Calculated properties

According to PBEsol+D3(BJ), the (0001) surface of beta-Si3N4 [P63/m] (4.4 Å film) has a calculated energy gap of 1.2 eV. When bulk Si3N4 (cubic spinel, Fd-3m) is measured, the band gap is 4.8 eV (powder, soft X-ray absorption and emission spectroscopy).

According to GGA-PBE, the (110) surface of RuRhAl2 [P4/mmm] (4.2 Å film) has a calculated energy gap of 0.0 eV.

According to PBE0@PBE, a (10-10)-oriented surface of 2H-AlN (film 13.5 angstroms in thickness) has a calculated energy gap of 4.7 eV. Experimentally, bulk AlN (P63mc) has a band gap of 6.28 eV.

At the DFT-LDA level, the (100) surface of HfO2 [Pca21] (7.8 Å film) (remark: doubtful: a label or description may not fit the structure that was computed) shows a calculated energy gap of 4.0 eV. Experiment gives HfO2 (phase not stated) a band gap of 6.0 eV (gate oxide).

At the r2SCAN+D3(BJ)-ATM level, the (100) surface of α-MgH2 [P42/mnm] (15.6 Å film) shows a calculated energy gap of 3.9 eV.

At the GGA-PBE level, a (10-10) film of TiS (about 8 Å thick, with Se for the outermost S) shows a calculated energy gap of 0.0 eV.

At the GGA-PBE level, V2WTi [Fm-3m] shows a calculated energy gap of 0.0 eV.

According to HSE, a (110)-oriented surface of zinc-blende HgSe [#216] (film 8.8 angstroms in thickness) has a calculated energy gap of 1.3 eV. In experiments on bulk HgSe (F-43m), the band gap is 0.0 eV (zero-gap material).

According to AM05, LiBO2 [#14] has a calculated energy gap of 5.8 eV. In experiments on it, the optical gap is 7.56 eV (vacuum-UV transmission cutoff).

According to DFT-LDA, a 2D form of orthorhombic GeS (4-layer slab) has a calculated energy gap of 1.4 eV. Experiment gives GeS (Pnma) a band gap of 1.6 eV (nanostructure, 60 layers, absorption edge).

According to HSE06@PBE, Al3Ga3PN5 [#1] has a calculated energy gap of 2.8 eV.

According to DFT-LDA, ordered AlP0.5Sb0.5 [#160] has a calculated energy gap of 0.2 eV.

According to PBE+D3(BJ), a 2D form of CeLaTeI2 [#160] (thickness 1 layer) has a calculated energy gap of 0.0 eV.

According to optB88-vdW, Ga5AlP6 [Pm] has a calculated energy gap of 1.6 eV.

According to TPSS, ordered In0.2Ga0.4Al0.4P [#6] has a calculated energy gap of 1.4 eV.

At the HSE level, a (010)-oriented surface of NaBS2 [#14] (film 8.2 angstroms in thickness) shows a calculated energy gap of 3.3 eV.

At the vdW-DF-C09 level, a (100)-oriented surface of ZrCuSn2 [#129] (film 8.3 angstroms in thickness) shows a calculated energy gap of 0.0 eV.

According to r²SCAN, a (110)-oriented surface of Ge-I (hydrogen-terminated film, 10.2 Å thick) has a calculated energy gap of 0.9 eV.

At the GGA-PBE level, a film, in (001) orientation, of MnAlGe (slab thickness of about 12 Å) shows a calculated energy gap of 0.0 eV.

At the DFT-LDA level, a (110)-oriented surface of MnAu4 [#87] (film 4.5 angstroms in thickness) shows a calculated energy gap of 0.0 eV.

According to GGA-PBEsol, a (001)-oriented surface of MgF2 [#205] (film 5.0 angstroms in thickness) has a calculated energy gap of 5.6 eV. In experiments on bulk MgF2 (P42/mnm), the band gap is 12.0 eV.

According to HSE, a 2D form of ordered SnPtSe1.5S2.5 has a calculated energy gap of 1.7 eV.

According to GGA-PBE, a film, in (001) orientation, of SiO2 (approx. thickness 8 Å, Sn instead of the outermost Si) has a calculated energy gap of 0.2 eV.

According to HSEsol, ordered Ga0.75Al0.25N [#8] has a calculated energy gap of 3.7 eV. Experiment gives Ga0.75Al0.25N (alloy) an optical gap of 4.2 eV (film, nanostructure, 10 K, approximate absorption edge, waveguide layer in GaN quantum dot heterostructure, photoluminescence excitation).

According to DFT-LDA, CoWP [Pnma] has a calculated energy gap of 0.0 eV.

According to HSE06@PBE, ordered K1.5Na0.5BaSnO4 [#1] has a calculated energy gap of 3.2 eV.

According to HSE, Sc2Ge2SeS4 [#156] has a calculated energy gap of 1.4 eV.

At the HSE06@PBE level, a (110)-oriented surface of zinc-blende GaAs (film 8.1 angstroms in thickness) shows a calculated energy gap of 1.7 eV. In experiments on bulk GaAs (zincblende, F-43m), the band gap is 1.5 eV.

According to HSE06@PBE, the (001) surface of CsI3 [Pnma] (15.7 Å film) has a calculated energy gap of 2.8 eV. Experimentally, bulk CsI3 (Pnma) has a band gap of 1.79 eV (single crystal).

At the HSE level, a 2D form of BN [#187] (3-layer slab) shows a calculated energy gap of 5.7 eV. When BN (P-6m2) is measured, the optical gap is 5.83 eV (film, 1 layer, UV-vis absorption).

At the GGA-PBE level, wurtzite BP [P63mc] shows a calculated energy gap of 1.2 eV. Measurements on BP (adamantine, F-43m) find a band gap of 2.0 eV (300 K).

According to r²SCAN, In4B2As3P3 [#1] has a calculated energy gap of 0.4 eV.